DFT results

Task: estimate the PET-OMAD-S (machine-learned potential) result for TaW2 (space group Fmmm).
Answer: volume 16.3 A^3/atom

Q: What does SCAN give for B substituting for Si (site 2 of 4) in Si (space group P-1) (1 in 32) (remark: doubtful: it includes the strain energy of another functional's geometry)?
A: The ΔE_sub is 1.27 eV.

Q: What does DFT-LDA give for ordered Sn0.25Si0.75 (100) (space group Pmma) (8.0 Å film, hydrogen-capped)?
A: The CBM depth below vacuum is 3.82 eV.

Measurements on CdTe (P63mc) find a band gap of 1.47 eV (film, UV-Vis absorption).
Task: estimate the PW91 result for hexagonal CdTe (10-10) (16.2 Å film).
Answer: theoretical band gap 1.16 eV

Q: What does PET-OMAD-S (machine-learned potential) give for InBi (001) (space group P4/nmm) (19.5 Å film)?
A: The E_surf is 0.25 J m⁻².

Task: estimate the GGA-PBE result for TiCuSb (10-10) (space group P63/mmc) (7.8 Å film).
Answer: density of states within about 0.2 eV of the Fermi energy 0.911 states/eV per atom

When TiO2 (P42/mnm) is measured, the ionisation energy is 7.57 eV (single crystal, (001) face, UPS work function plus XPS valence-band edge).
Task: estimate the GGA-PBE result for the (101) facet of rutile (TiO2) (10.0 Å film).
Answer: ionization potential (IP) 6.73 eV

Task: estimate the GGA-PBEsol result for Ga2AlN3 (space group I-4m2).
Answer: volume 11.1 A^3/atom

Q: What does PBE+D4 give for ordered Cs0.5Rb0.5I (space group R-3m)?
A: The conduction-band effective mass is 0.35 m0.

In the lab, CuBS2 (I-42d) shows an optical gap of 3.61 eV (at an unstated temperature, by diffuse reflectance, on a powder).
Q: What does r²SCAN give for a neutral B-on-Cu antisite in chalcopyrite CuBS2 (32-atom cell) (remark: doubtful: the moment doesn't fit the electron count, so bands are partly filled on this k-mesh)?
A: The theoretical largest spacing between adjacent energy levels near the Fermi level is 0.797 eV and the theoretical occupied-unoccupied gap is 0.000 eV.

Task: estimate the DFT-LDA result for tetragonal YOCl (100) (7.8 Å film).
Answer: CBM depth below vacuum 1.70 eV

Q: What does GGA-PBE give for L10 AuCu (110) (space group P4/mmm) (4.0 Å film)?
A: The density of states within about 0.2 eV of the Fermi energy is 0.343 states/eV per atom.